DFT-r2SCAN run on Cd2SnSiAs4 (I-42m), +3.6% uniaxial strain along [100], other dimensions held finished: DOS near EF (about ±0.2 eV) = 0.069 states/eV per atom, E_strained − E_unstrained = 8.410 meV atom⁻¹, uniaxial normal stress (compression negative) = 2.806 GPa
TPSS run on fcc palladium finished: V/N = 14.9 Å3/atom; vs experiment: volume 14.71 Å³/atom (diffraction)
MACE-MPA-0 (machine-learned potential) run on PtPd₂MnO₆ (Cmmm) finished: max. Γ phonon freq. (computed cell) = 616.3 cm^-1
rVV10 run on PtSnZrS₆ (P3m1), shear strain of +0.75% between the [11̄00] and [0001] directions finished: E_strained − E_unstrained = 0.046 meV atom⁻¹, tangential stress = 0.087 GPa
N12 run on Pt₂PdFe (P4/mmm), +0.75% [110] uniaxial strain (remark: doubtful) finished: average electron speed at the Fermi level = 2.672 10⁵ m/s, near-EF spin polarization = -50.49 %
HISS run on delta-Ni₂Al₃, -1% [112̄0] uniaxial strain finished: lowest optical-branch frequency at the BZ center (negative for an imaginary mode) = 212.6 cm^-1
DFT-PBEsol run on stannite GaZn₂CuSe₄ finished: lowest optical-branch frequency at the BZ center (negative for an imaginary mode) = 65.18 cm^-1, lattice thermal conductivity at room temperature, averaged over x, y and z = 11.07 W/m-K, lattice thermal conductivity perpendicular to the c axis at room temperature = 10.92 W/m-K, κph ∥ c at room temperature = 11.37 W/m-K, orientation-averaged phonon thermal conductivity at room temperature for isotopically pure material = 11.32 W/m-K
DFT-PBEsol run on Ge2Si (I41/amd) finished: V/N = 21.7 Å3/atom
DFT-r2SCAN run on ordered PbGe₀.₄Si₀.₆ (Imm2), cell parameters taken from Sn₅Ge₂Si₃ finished: avg. NN distance rNN = 2.563 Å, average distance from the Pb site to its 4 nearest neighbors = 2.764 Å
MACE-MPA-0 (machine-learned potential) run on Ir₃V (P6₃/mmc) finished: V/N = 14.0 Å3/atom; vs experiment: Ir3V (Pm-3m): volume 13.83 Å³/atom (diffraction)
DFT-r2SCAN run on SnCuYS₃ (P2₁/m) finished: static dielectric constant = 20.7
MS1 run on Au3NbSe2STe (Cm) finished: V/N = 27.2 Å3/atom